{"compound": "monoclinic ordered TlGeBr1.5I1.5", "space_group": "Cm", "method": "HSE06@PBE", "calculated smallest direct gap [eV]": 0.874}
{"compound": "orthorhombic CoNiPAs", "space_group": "Pmm2", "system": "at a pressure of 4 GPa", "method": "r²SCAN", "density of states within about 0.2 eV of the Fermi level [states/eV per atom]": 0.550}
{"compound": "tetragonal Ga4As3Bi", "space_group": "P-4m2", "method": "GGA-PBE", "lattice constant a [Å]": 4.181, "lattice constant c [Å]": 11.88, "density [g/cm³]": 5.696, "mean distance to the nearest neighbour [Å]": 2.543}
{"compound": "trigonal Mn3PtRu2Sb3", "space_group": "P3m1", "method": "DFT-LDA", "density of states within about 0.2 eV of the Fermi level [states/eV per atom]": 0.666, "spin polarisation near the Fermi level [%]": 15.65, "largest spin moment on one atom [μB]": 3.575}
{"compound": "rhombohedral perovskite BiAlO3", "system": "-2% (0001) biaxial strain", "method": "RPBE", "calculated band gap [eV]": 2.96}
{"compound": "tetragonal Hf3SnO8", "space_group": "P-4m2", "system": "at a pressure of 2 GPa", "method": "GLLB-SC", "calculated band gap [eV]": 4.99}
{"compound": "tetragonal TaVO4", "space_group": "P-42_1m", "method": "GGA-PBEsol", "formation energy [eV per atom]": -2.70}
{"compound": "beta-SrBr2", "method": "PW91", "volume [Å³ per atom]": 34.5, "expt.": "SrBr2 (P4/n): volume = 32.22 Å³/atom (diffraction)"}
{"compound": "cinnabar CdTe", "space_group": "P3121", "method": "optB86b-vdW", "remark": "doubtful: it includes the strain energy of another functional's geometry", "formation energy [eV per atom]": -0.30, "expt.": "CdTe (F-43m): formation enthalpy = -0.5269 eV/atom (298 K)"}
{"compound": "cubic YGa3", "space_group": "Pm-3m", "method": "MACE-MPA-0 (machine-learned potential)", "volume [Å³ per atom]": 19.6}
{"compound": "Li2AuP", "space_group": "P63/mmc", "system": "+1.2% biaxial strain in the (0001) plane", "method": "GGA-PBEsol", "lattice constant a [Å]": 4.282, "lattice constant c [Å]": 7.697, "density [g/cm³]": 6.570, "mean distance to the nearest neighbour [Å]": 2.510, "shortest distance from Au to its first shell of neighbours [Å]": 2.472, "longest distance from Au to its first shell of neighbours [Å]": 2.472}
{"compound": "W3MoO12", "space_group": "Pmm2", "system": "+2.4% uniaxial strain along [010], other dimensions held", "method": "PET-OMAD-S (machine-learned potential)", "energy relative to the unstrained cell [meV/atom]": 7.834, "uniaxial stress, positive in tension [GPa]": 7.449}
{"compound": "Ni2GeSi", "space_group": "Pmn21", "system": "+2.4% uniaxial strain along [001], other dimensions held", "method": "GGA-PBEsol", "density of states within about 0.2 eV of the Fermi level [states/eV per atom]": 0.310}
{"compound": "MnP-type NiSi", "method": "GGA-PBEsol", "volume [Å³ per atom]": 11.8, "expt.": "volume = 12.15 Å³/atom (diffraction)"}
{"compound": "rock-salt ZrAs", "method": "GGA-PBEsol", "bulk modulus [GPa]": 133}
{"compound": "cubic perovskite YAlO3", "space_group": "Pm-3m", "method": "SevenNet-0+D3(BJ) (machine-learned potential)", "shear modulus (Hill average) [GPa]": 115.0, "Young's modulus (Hill average) [GPa]": 290.6, "energy relative to the R-3c structure [meV/atom]": 87.31, "Poisson's ratio (Hill average)": 0.263, "longitudinal speed of sound in a polycrystal [km/s]": 8.129, "transverse speed of sound in a polycrystal [km/s]": 4.610, "expt.": "YAlO3 (perovskite structure, Pnma): longitudinal speed of sound = 8.12 km/s (polycrystal), transverse speed of sound = 4.57 km/s (polycrystal)"}